First-principles data

SrNiF₅ (strontium nickel fluoride) (space group C2/c, #15)
functional: r²SCAN+U
volume: 15.2 Å³ per atom

Cs₂Ge₂O₅ (space group I2₁3, #199)
functional: r²SCAN+U
volume: 20.6 Å³ per atom

Ba9Mn2O9 (space group I4/mmm)
functional: DFT (r2SCAN)
volume: 21.1 Å³ per atom

GdHfH₄ (gadolinium hafnium hydride) (space group P4/mmm, #123)
functional: DFT (r2SCAN)
volume: 10.2 Å³ per atom

Na2SiSe3 (space group Ama2)
functional: DFT (r2SCAN)
volume: 26.0 Å³ per atom

MoSbCl8 (space group P2)
functional: r²SCAN+U+rVV10
volume: 25.6 Å³ per atom

Cs₂Sr₂(O₂)₃ (space group P6₃/m, #176)
functional: DFT (r2SCAN)
volume: 25.4 Å³ per atom

MgF2 (space group P63/mmc)
functional: DFT (PBE)
volume: 34.7 Å³ per atom
experiment: MgF2 (P42/mnm): volume = 10.87 Å³/atom (diffraction)